Calculated properties

Al3AsP2, (100) slab, ≈8-Å-thick layer, film plane {110} in the underlying cubic frame by DFT-HSE06 → computed smallest direct gap 2.366 eV
monoclinic O2Zr(010) surface (#14), 10.5 Å thick film by DFT-PBE → computed smallest direct gap 1.982 eV [measured: bulk O2Zr (monoclinic, P21/c): smallest direct gap 5.3 eV (electron energy loss spectroscopy)]